DFT results

compound; space group; case; method; remark; ΔE_f [eV per atom]; lab value
MgZn5P; P4/mmm, tetragonal; -; GGA-PBEsol; -; 0.01; -
ReMn2Cu3Al6; C2/m, monoclinic; -; PET-OMat-S (machine-learned potential); -; -0.22; -
MnFeNi4Pd2; P-4m2, tetragonal; -; PET-OMat-S (machine-learned potential); -; -0.10; -
AlMoN2; R-3m; -; LDA; doubtful: it includes the strain energy of another functional's geometry; -1.35; -
LaFeO3 (lanthanum orthoferrite); R-3c, rhombohedral; -; WC; doubtful: it includes the strain energy of another functional's geometry; -2.45; LaFeO3 (Pnma): formation enthalpy -1351 kJ/mol, or -2.801 eV/atom (compiled experimental thermochemistry)
Sc2InAlN4; Cm, monoclinic; -; RPBE; doubtful: it includes the strain energy of another functional's geometry; -0.90; -
Ga4TeSeS2; P3m1, trigonal; -; optB88-vdW; -; -0.61; -
Ga2NP; P3m1, trigonal; -; MACE-MPA-0 (machine-learned potential); doubtful: it includes the strain energy of another functional's geometry; 0.01; -
Li2Fe2PAs; P4mm; spins ferromagnetic; GGA-PBEsol; doubtful: it includes the strain energy of another functional's geometry; -0.57; -
KScF4; I-4m2; -; LDA; -; -3.66; -
NaHgCl3; Pm-3m; -; PET-MAD-S 1.6 (machine-learned potential); -; -1.12; -
TiMoMn2; Fm-3m, cubic; -; revPBE; -; -0.20; -
SnGeSi2O8; Pm, monoclinic; -; GGA-PBE; doubtful: it includes the strain energy of another functional's geometry; -1.89; -
antiperovskite Ca3SnO; -; -; LDA; -; -1.96; -
gamma′-tetrairon mononitride; Pm-3m, cubic; spins ferromagnetic; GGA-PBE; -; -0.05; Fe4N (roaldite, Pm-3m): formation enthalpy -11.1 kJ/mol (298.15 K)
GaAlP2; P-4m2; -; r2SCAN+D3(BJ); -; -0.62; -
CuAlO2 (copper(I) aluminate); Pna21, orthorhombic; -; GGA-PBEsol; -; -1.95; -
TiBiFe2O6; R3, rhombohedral; -; GGA-PBE; doubtful: it includes the strain energy of another functional's geometry; -1.62; -
GaAl4P5; R3m; -; PET-OMat-S (machine-learned potential); -; -0.59; -
GaAlO3; R3c, rhombohedral; -; GGA-PBEsol; -; -2.57; -
rutile-type tungsten(IV) oxide; -; -; GGA-PBEsol; -; -1.97; WO2 (P21/c): formation enthalpy -570 kJ/mol (298 K)
ordered In0.2Ga0.8As; I-4, tetragonal; -; GGA-PBE; doubtful: it includes the strain energy of another functional's geometry; -0.31; -
AuSnTeSe; R3m; -; GGA-PBE; -; -0.15; -
MnVS4; Cmmm; -; LDA; -; -0.75; -